Ca₂Ni₉Ga (Cmmm)
functional: r2SCAN
bulk modulus: 136 GPa

SrLa2Co3O9 (P-1), interstitial O
functional: r2SCAN
binding energy of one added O atom: -1.48 eV
volume that one added O atom takes up: 10.5 Å³
change of the cell's net moment with one O atom added: -4 μB
size of the change of volume on adding one O atom: 10.51 Å³

Nd8BiCr7O24 (P-1)
functional: r2SCAN+U
density: 7.20 g/cm³
energy above competing phases: 71 meV/atom

TcAs4 (P-1)
functional: evGW0
calculated band gap: 0.34 eV

Zr₂Pd₉Hg (P4/mmm)
functional: r2SCAN
calculated band gap: 0.00 eV

Th₂ZnGa₃(101) slab (Fmmm)
functional: r2SCAN+rVV10
surface energy: 1.77 J/m²

Cr₃AlB₄ (Pmmm)
functional: r2SCAN
volume: 8.7 Å³ per atom
measured: volume 8.83 Å³/atom (diffraction)

InAlTe3 (Cc)
functional: r2SCAN+rVV10
bulk modulus: 26 GPa

β-Ca₃Al₂N₄
functional: r2SCAN+rVV10
shear modulus: 78 GPa
Young's modulus: 193 GPa

Mg₂RhZn₃ (R3̄m)
functional: r2SCAN
density: 6.15 g/cm³
energy above competing phases: -71 meV/atom
cohesive energy: 2.61 eV/atom
states at Fermi level: 0.38 per eV per atom

Bi₄GeSe₇ (P3̄m1), neutral selenium vacancy (V_{Se}), under selenium-rich conditions
functional: HSE06+D3
formation energy: 1.93 eV

SrTiTeO6 (P312)
functional: r2SCAN
shear modulus: 47 GPa
Young's modulus: 123 GPa